Relaxed structures from a DFT study of Cr on Ta's site in SrBi2Ta2O9 (Cmc21)

They can include metastable forms and reference structures, such as a clean host or a free molecule. Learned potentials proposed many of the starting structures, and made any amorphous part.

A periodic cell (Bi16CrO72Sr8Ta15, net moment 1 μB), relaxed in HSE06 with forces of up to 0.15 eV/Å left:
112
Lattice="0 0 -11.1166 0 11.1055 -5.5583 12.5713 -2.7764 0" pbc="T T T"
O 10.535 8.384 -15.515
O 1.676 8.324 -15.447
O 6.262 8.482 -15.111
O 8.668 4.541 -14.156
O 0.005 6.679 -14.096
O 3.926 7.311 -14.145
Ta 10.522 4.179 -14.019
Ta 2.079 6.919 -14.014
Sr 0.042 9.768 -14.013
Bi 4.999 4.005 -13.461
Bi 5.014 9.533 -13.456
Bi 7.537 6.767 -13.445
O 10.485 2.697 -12.757
O 10.522 8.258 -12.753
O 2.1 5.495 -12.724
O 1.694 8.299 -12.671
O 1.676 2.736 -12.647
O 10.897 5.498 -12.648
O 6.25 2.622 -12.36
O 6.312 5.407 -12.338
O 6.25 8.19 -12.341
O 8.667 0.998 -11.365
O 3.931 3.763 -11.394
O 3.917 9.357 -11.377
O 0.012 4.402 -11.304
O 8.659 6.545 -11.348
O 12.569 7.166 -11.295
Ta 2.071 9.735 -11.268
Sr 0.054 1.372 -11.174
Ta 10.504 1.377 -11.246
Ta 2.079 4.108 -11.181
Sr 0.035 6.926 -11.223
Ta 10.502 6.929 -11.235
Bi 5.079 1.583 -10.828
Bi 7.532 -1.186 -10.689
Bi 7.539 4.375 -10.66
Bi 5.008 7.157 -10.667
O 10.479 2.836 -9.973
O 10.465 8.388 -9.965
O 2.011 -0.007 -9.862
O 10.889 0.033 -9.868
O 2.12 5.606 -9.949
O 10.893 5.59 -9.872
O 1.71 8.365 -9.891
O 1.717 2.807 -9.844
O 6.311 0.167 -9.577
O 6.202 2.91 -9.569
O 6.257 8.482 -9.558
O 6.297 5.699 -9.539
O 8.657 -1.042 -8.573
O 8.658 4.547 -8.58
O 3.939 7.332 -8.56
Ta 10.481 -1.368 -8.468
O 0.074 1.194 -8.536
O 3.547 1.613 -8.548
Ta 10.5 4.167 -8.464
O 0.011 6.695 -8.544
Ta 2.081 6.973 -8.452
Cr 1.982 1.38 -8.377
Sr 0.039 4.138 -8.447
Sr 0.028 9.721 -8.446
Bi 7.516 1.226 -7.917
Bi 5.054 4.075 -7.882
Bi 7.561 6.785 -7.888
Bi 4.997 9.511 -7.885
O 10.48 2.7 -7.197
O 2.106 5.489 -7.181
O 10.463 8.254 -7.196
O 10.886 -0.057 -7.092
O 2.004 0.005 -7.139
O 1.679 2.69 -7.095
O 10.888 5.495 -7.091
O 1.71 8.293 -7.096
O 6.308 -0.139 -6.794
O 6.204 2.615 -6.828
O 6.312 5.425 -6.796
O 6.276 8.215 -6.775
O 8.653 1.012 -5.794
O 3.93 3.786 -5.808
O 0.008 4.39 -5.783
O 8.664 6.564 -5.794
O 3.927 9.352 -5.771
O 0.001 9.945 -5.795
Sr 0.022 1.368 -5.695
Ta 10.494 1.375 -5.685
Ta 2.074 4.119 -5.711
Sr 0.027 6.921 -5.681
Ta 10.516 6.927 -5.688
Ta 2.078 9.744 -5.611
Bi 7.542 -1.183 -5.126
Bi 5.013 1.607 -5.103
Bi 7.578 4.377 -5.07
Bi 5.001 7.159 -5.094
O 2.104 0.03 -4.356
O 10.493 2.835 -4.415
O 2.092 5.568 -4.394
O 10.896 0.04 -4.315
O 1.694 2.794 -4.319
O 10.905 5.59 -4.316
O 6.316 0.153 -4.001
O 6.271 2.931 -3.999
O 6.317 5.715 -3.998
O 8.662 -0.98 -3.008
O 0.002 1.134 -2.983
O 3.922 1.789 -2.998
Ta 10.51 -1.376 -2.898
Ta 2.079 1.396 -2.888
Sr 0.026 4.166 -2.887
Bi 7.57 1.179 -2.379
O 2.107 -0.035 -1.576
O 10.909 -0.056 -1.526
O 6.285 -0.095 -1.212

A periodic cell (Bi16CrO72Sr8Ta15, charge -1, net moment 2 μB), relaxed in HSE06 with forces of up to 0.11 eV/Å left:
112
Lattice="0 0 -11.1166 0 11.1055 -5.5583 12.5713 -2.7764 0" pbc="T T T"
O 10.477 8.399 -15.541
O 1.678 8.339 -15.447
O 6.26 8.467 -15.118
O 12.567 3.912 -14.088
O 8.66 4.552 -14.139
O 3.919 7.317 -14.131
Ta 10.507 4.183 -14.022
Ta 2.079 6.914 -14.028
Sr 0.042 9.773 -14.021
Bi 5.019 9.52 -13.463
Bi 4.997 3.951 -13.444
Bi 7.535 6.738 -13.449
O 10.473 2.694 -12.766
O 10.454 8.244 -12.766
O 1.666 2.746 -12.656
O 2.092 5.513 -12.694
O 1.679 8.312 -12.676
O 10.897 5.5 -12.645
O 6.223 2.615 -12.324
O 6.303 5.393 -12.338
O 6.251 8.178 -12.343
O 8.652 6.52 -11.351
O 3.912 9.366 -11.382
O 8.651 0.999 -11.346
O 3.909 3.75 -11.349
O -0.001 4.407 -11.308
O 12.556 7.195 -11.323
Ta 2.071 9.75 -11.305
Sr 0.033 1.374 -11.183
Ta 10.493 1.379 -11.246
Ta 2.061 4.113 -11.188
Sr 0.031 6.932 -11.236
Ta 10.491 6.931 -11.242
Bi 7.542 -1.183 -10.659
Bi 4.948 1.567 -10.651
Bi 7.5 4.341 -10.673
Bi 5.013 7.144 -10.673
O 10.469 2.854 -9.987
O 10.454 8.4 -9.982
O 2.085 0.018 -9.896
O 10.886 0.055 -9.871
O 1.686 2.779 -9.86
O 2.097 5.581 -9.92
O 10.899 5.602 -9.868
O 1.692 8.37 -9.906
O 6.287 5.693 -9.562
O 6.252 8.477 -9.564
O 6.286 0.147 -9.548
O 6.182 2.908 -9.539
O 8.661 -0.98 -8.591
O 3.75 1.755 -8.565
O 8.655 4.549 -8.58
O 3.923 7.329 -8.582
O 12.559 -1.592 -8.523
Ta 10.518 -1.376 -8.463
Cr 2.059 1.393 -8.458
Ta 10.498 4.172 -8.469
O 0.002 6.689 -8.55
Ta 2.072 6.985 -8.463
Sr 0.026 9.731 -8.459
Sr 0.04 4.135 -8.442
Bi 7.536 1.187 -7.898
Bi 4.986 3.973 -7.872
Bi 7.534 6.734 -7.897
Bi 5.011 9.514 -7.88
O 2.034 0.014 -7.167
O 10.469 2.697 -7.208
O 10.471 8.244 -7.21
O 10.865 -0.051 -7.077
O 1.723 2.767 -7.093
O 2.102 5.542 -7.142
O 10.901 5.494 -7.09
O 1.688 8.315 -7.111
O 6.312 -0.154 -6.783
O 6.215 2.607 -6.787
O 6.307 5.387 -6.787
O 6.246 8.164 -6.785
O 8.645 1.014 -5.79
O 12.561 1.627 -5.774
O 3.942 3.802 -5.753
O 8.661 6.539 -5.805
O 3.924 9.346 -5.787
O -0.001 9.964 -5.764
Sr 0.05 1.386 -5.733
Ta 10.493 1.381 -5.683
Ta 2.081 4.104 -5.736
Sr 0.035 6.921 -5.679
Ta 10.503 6.928 -5.691
Ta 2.083 9.746 -5.627
Bi 7.539 -1.192 -5.109
Bi 5.014 1.579 -5.113
Bi 7.537 4.349 -5.106
Bi 5.018 7.131 -5.111
O 2.089 0.038 -4.367
O 10.48 2.853 -4.421
O 2.068 5.578 -4.366
O 10.892 0.05 -4.31
O 1.678 2.803 -4.316
O 10.902 5.602 -4.311
O 6.307 0.149 -4.002
O 6.251 2.915 -3.992
O 6.314 5.7 -4.006
O 12.565 -1.639 -2.991
O 8.66 -0.993 -3.017
O 3.911 1.777 -3.004
Ta 10.503 -1.376 -2.908
Ta 2.067 1.398 -2.904
Sr 0.02 4.176 -2.901
Bi 7.519 1.194 -2.328
O 2.088 -0.028 -1.584
O 10.898 -0.058 -1.524
O 6.304 -0.158 -1.222

A periodic cell (Bi16CrO72Sr8Ta15, charge -2, net moment 3 μB), relaxed in HSE06 with forces of up to 0.13 eV/Å left:
112
Lattice="0 0 -11.1166 0 11.1055 -5.5583 12.5713 -2.7764 0" pbc="T T T"
O 10.455 8.407 -15.544
O 1.676 8.35 -15.443
O 6.254 8.461 -15.125
O 12.561 3.913 -14.095
O 8.661 4.565 -14.132
O 3.918 7.318 -14.128
Ta 10.5 4.187 -14.024
Ta 2.084 6.921 -14.033
Sr 0.052 9.763 -14.012
Bi 7.541 6.728 -13.457
Bi 5.017 9.518 -13.457
Bi 5.009 3.938 -13.445
O 10.463 2.695 -12.769
O 10.441 8.243 -12.765
O 1.672 2.754 -12.662
O 2.085 5.518 -12.707
O 1.676 8.298 -12.666
O 10.901 5.499 -12.643
O 6.261 2.646 -12.345
O 6.304 5.397 -12.342
O 6.255 8.172 -12.346
O 8.658 6.529 -11.364
O 3.929 9.325 -11.357
O 8.653 1.003 -11.345
O 12.563 1.645 -11.321
O 3.92 3.777 -11.347
O 12.553 7.185 -11.314
Ta 2.089 9.762 -11.321
Sr 0.039 1.382 -11.187
Ta 10.496 1.384 -11.246
Ta 2.07 4.13 -11.201
Sr 0.033 6.943 -11.232
Ta 10.493 6.93 -11.244
Bi 7.531 -1.187 -10.668
Bi 7.487 4.32 -10.694
Bi 5.016 7.143 -10.68
Bi 4.853 1.564 -10.502
O 10.462 2.854 -9.985
O 10.464 8.398 -9.981
O 2.106 0.03 -9.916
O 10.891 0.059 -9.87
O 1.694 2.817 -9.885
O 2.087 5.596 -9.928
O 10.888 5.599 -9.863
O 1.674 8.357 -9.884
O 6.307 5.702 -9.583
O 6.253 8.477 -9.563
O 6.276 0.124 -9.534
O 6.215 2.91 -9.546
O 8.661 -0.965 -8.577
O 3.926 1.826 -8.552
O 8.652 4.547 -8.561
O 3.925 7.327 -8.578
O 12.531 -1.627 -8.518
Ta 10.519 -1.378 -8.46
Cr 2 1.427 -8.483
O 12.56 3.906 -8.538
Ta 10.494 4.175 -8.465
Ta 2.076 7.001 -8.473
Sr 0.03 9.732 -8.466
Sr 0.037 4.155 -8.449
Bi 7.535 1.171 -7.899
Bi 4.914 3.858 -7.905
Bi 7.518 6.699 -7.904
Bi 5.027 9.525 -7.885
O 10.457 2.692 -7.207
O 10.474 8.243 -7.21
O 10.877 -0.05 -7.075
O 2.078 -0.03 -7.12
O 1.684 2.795 -7.09
O 2.09 5.546 -7.139
O 10.902 5.495 -7.085
O 1.68 8.318 -7.107
O 6.313 -0.163 -6.775
O 6.235 2.61 -6.774
O 6.3 5.394 -6.763
O 6.24 8.161 -6.783
O 8.649 0.999 -5.794
O 12.549 1.647 -5.758
O 3.925 3.77 -5.76
O 8.668 6.535 -5.793
O 12.569 7.2 -5.755
O 3.926 9.348 -5.795
Sr 0.054 1.378 -5.733
Ta 10.494 1.382 -5.681
Ta 2.069 4.11 -5.743
Sr 0.038 6.931 -5.68
Ta 10.5 6.933 -5.688
Ta 2.088 9.754 -5.631
Bi 7.512 4.348 -5.151
Bi 7.548 -1.194 -5.099
Bi 5.019 1.564 -5.132
Bi 5.032 7.114 -5.136
O 10.463 2.855 -4.421
O 2.067 5.586 -4.369
O 2.085 0.026 -4.348
O 10.898 0.05 -4.309
O 1.665 2.804 -4.316
O 10.907 5.608 -4.308
O 6.311 0.149 -4.002
O 6.244 2.91 -4.016
O 6.315 5.697 -4.009
O 12.566 -1.639 -2.988
O 8.668 -1.01 -3.032
O 3.913 1.771 -3.014
Ta 10.505 -1.377 -2.908
Ta 2.07 1.4 -2.91
Sr 0.02 4.182 -2.9
Bi 7.516 1.222 -2.313
O 2.084 -0.022 -1.584
O 10.897 -0.058 -1.523
O 6.341 -0.188 -1.244

A periodic cell (Bi16CrO72Sr8Ta15, charge +1), relaxed in DD-RSH-CAM with forces of up to 0.16 eV/Å left:
112
Lattice="0 0 -11.1166 0 11.1055 -5.5583 12.5713 -2.7764 0" pbc="T T T"
O 1.675 8.325 -15.458
O 10.591 8.365 -15.488
O 6.234 8.523 -15.111
O 8.693 4.506 -14.171
O 0.02 6.711 -14.112
O 3.903 7.328 -14.148
Ta 10.533 4.178 -14.025
Ta 2.061 6.98 -13.975
Sr 0.012 9.768 -14.042
Bi 4.996 4.008 -13.408
Bi 7.514 6.769 -13.402
Bi 5.014 9.533 -13.402
O 10.53 2.727 -12.733
O 2.061 5.538 -12.737
O 10.909 5.516 -12.671
O 1.688 8.347 -12.672
O 10.587 8.294 -12.734
O 6.208 2.584 -12.368
O 6.337 5.376 -12.335
O 6.214 8.158 -12.338
O 8.689 1.011 -11.384
O 3.912 3.77 -11.419
O 8.695 6.582 -11.365
O 3.876 9.401 -11.412
Ta 10.515 1.369 -11.252
O 0.01 4.388 -11.337
O 0.047 9.961 -11.349
Sr 0.074 1.365 -11.165
Ta 2.063 4.12 -11.19
Sr 0.007 6.888 -11.231
Ta 10.517 6.927 -11.247
Ta 2.037 9.661 -11.158
Bi 5.072 1.605 -10.789
Bi 7.508 -1.182 -10.657
Bi 7.525 4.367 -10.611
Bi 5.024 7.13 -10.604
O 10.533 2.804 -9.951
O 2.079 5.614 -9.965
O 10.53 8.365 -9.951
O 1.983 -0.019 -9.935
O 10.9 0.013 -9.882
O 1.692 2.847 -9.887
O 10.929 5.581 -9.9
O 1.707 8.367 -9.868
O 6.349 0.215 -9.584
O 6.171 2.95 -9.58
O 6.225 8.512 -9.563
O 6.33 5.733 -9.543
O 8.686 -1.066 -8.57
O 0.141 1.19 -8.577
O 3.47 1.602 -8.628
O 8.689 4.52 -8.614
O 0.027 6.704 -8.553
O 3.909 7.312 -8.579
Ta 10.486 -1.365 -8.474
Sr 0.019 4.154 -8.481
Ta 10.519 4.168 -8.472
Ta 2.073 6.915 -8.416
Sr 12.567 6.948 -8.408
Cr 1.95 1.366 -8.248
Bi 7.495 1.222 -7.867
Bi 5.035 4.058 -7.823
Bi 7.548 6.778 -7.827
Bi 4.98 9.504 -7.828
O 2.025 0.069 -7.256
O 1.688 2.591 -7.171
O 10.546 2.731 -7.175
O 2.104 5.43 -7.199
O 10.502 8.28 -7.176
O 10.921 -0.043 -7.118
O 10.877 5.513 -7.113
O 1.695 8.243 -7.104
O 6.343 -0.179 -6.793
O 6.159 2.573 -6.84
O 6.328 5.387 -6.795
O 6.242 8.184 -6.774
O 3.877 3.752 -5.853
O 8.694 1.043 -5.811
O 0.067 4.356 -5.824
O 8.679 6.595 -5.81
O 3.91 9.349 -5.805
O -0.001 9.91 -5.818
Ta 10.507 1.374 -5.696
Sr 12.557 4.167 -5.678
Ta 10.519 6.933 -5.689
Sr 12.529 -1.413 -5.637
Ta 2.063 4.2 -5.611
Ta 2.06 9.73 -5.628
Bi 7.527 -1.19 -5.073
Bi 5.004 1.6 -5.045
Bi 7.565 4.371 -5.022
Bi 5.006 7.179 -5.037
O 2.075 0.068 -4.434
O 1.683 2.793 -4.354
O 10.574 2.805 -4.398
O 2.113 5.586 -4.38
O 10.908 0.033 -4.335
O 10.897 5.581 -4.334
O 6.347 0.188 -4
O 6.231 2.965 -4.01
O 6.349 5.75 -3.994
O 8.684 -0.994 -3.024
O 0.009 1.152 -2.999
O 3.894 1.775 -3.024
Ta 10.518 -1.375 -2.897
Ta 2.058 1.398 -2.885
Sr 0.001 4.182 -2.864
Bi 7.556 1.169 -2.337
O 2.075 -0.064 -1.637
O 1.681 2.74 -1.561
O 10.91 -0.042 -1.546
O 6.306 -0.134 -1.209

A periodic cell (Bi16CrO72Sr8Ta15, charge -2, net moment 3 μB), relaxed in DD-RSH-CAM with forces of up to 0.11 eV/Å left:
112
Lattice="0 0 -11.1166 0 11.1055 -5.5583 12.5713 -2.7764 0" pbc="T T T"
O 1.67 8.346 -15.462
O 10.493 8.381 -15.525
O 6.219 8.504 -15.132
O 12.56 3.928 -14.105
O 8.687 4.562 -14.148
O 3.893 7.311 -14.149
Ta 10.517 4.189 -14.029
Ta 2.064 6.921 -14.042
Sr 0.054 9.768 -14.024
Bi 5.006 3.923 -13.393
Bi 7.546 6.72 -13.405
Bi 5.016 9.504 -13.404
O 10.496 2.725 -12.748
O 2.051 5.535 -12.704
O 10.907 5.518 -12.668
O 1.669 8.306 -12.685
O 10.482 8.275 -12.743
O 6.217 8.128 -12.35
O 6.229 2.602 -12.35
O 6.34 5.353 -12.348
O 8.678 1.014 -11.362
O 3.893 3.782 -11.366
O 8.685 6.543 -11.386
O 3.903 9.328 -11.374
Ta 10.516 1.384 -11.25
O 12.562 1.635 -11.336
O 12.553 7.169 -11.318
Ta 2.07 9.761 -11.327
Sr 0.04 1.378 -11.205
Ta 2.052 4.129 -11.211
Sr 0.033 6.942 -11.247
Ta 10.514 6.93 -11.247
Bi 7.53 -1.176 -10.61
Bi 7.493 4.333 -10.638
Bi 5.012 7.153 -10.626
Bi 4.858 1.571 -10.457
O 10.498 2.827 -9.965
O 10.5 8.37 -9.96
O 2.077 0.018 -9.92
O 10.901 0.043 -9.896
O 1.681 2.812 -9.908
O 2.054 5.58 -9.926
O 10.894 5.583 -9.887
O 1.664 8.344 -9.901
O 6.185 2.951 -9.554
O 6.34 5.74 -9.587
O 6.217 8.519 -9.566
O 6.305 0.167 -9.531
O 8.69 -0.974 -8.601
O 3.906 1.834 -8.565
O 8.679 4.541 -8.585
O 3.898 7.323 -8.597
O 12.535 -1.615 -8.53
Ta 10.541 -1.376 -8.465
Cr 1.98 1.431 -8.493
O 12.56 3.917 -8.548
Sr 0.036 4.16 -8.463
Ta 10.513 4.175 -8.468
Ta 2.057 7.001 -8.48
Sr 0.031 9.734 -8.481
Bi 4.903 3.839 -7.861
Bi 7.52 6.683 -7.851
Bi 7.55 1.158 -7.842
Bi 5.019 9.517 -7.829
O 10.491 2.722 -7.185
O 10.511 8.273 -7.187
O 2.043 -0.022 -7.113
O 10.889 -0.032 -7.102
O 1.663 2.804 -7.105
O 10.908 5.512 -7.11
O 2.053 5.557 -7.138
O 1.671 8.323 -7.127
O 6.348 -0.203 -6.781
O 6.202 2.564 -6.783
O 6.339 5.343 -6.768
O 6.205 8.118 -6.791
O 8.677 1.002 -5.811
O 12.546 1.64 -5.761
O 3.893 3.767 -5.782
Ta 2.049 4.109 -5.751
O 8.695 6.547 -5.815
O 3.9 9.355 -5.811
O 0 9.962 -5.766
Sr 0.051 1.373 -5.746
Ta 10.513 1.383 -5.686
Sr 0.036 6.928 -5.692
Ta 10.52 6.932 -5.692
Ta 2.07 9.754 -5.641
Bi 5.015 1.576 -5.078
Bi 7.515 4.358 -5.103
Bi 5.03 7.124 -5.081
Bi 7.551 -1.186 -5.048
O 10.492 2.828 -4.4
O 2.033 5.575 -4.365
O 2.053 0.012 -4.346
O 10.902 0.034 -4.332
O 1.655 2.794 -4.336
O 10.914 5.593 -4.331
O 6.348 0.19 -4.008
O 6.209 2.955 -4.025
O 6.348 5.734 -4.014
O 8.694 -1.026 -3.05
O 12.566 -1.627 -2.998
O 3.886 1.77 -3.032
Ta 10.525 -1.377 -2.912
Ta 2.053 1.401 -2.917
Sr 0.02 4.187 -2.917
Bi 7.514 1.207 -2.258
O 2.051 -0.008 -1.584
O 1.664 2.764 -1.566
O 10.901 -0.04 -1.548
O 6.37 -0.225 -1.24
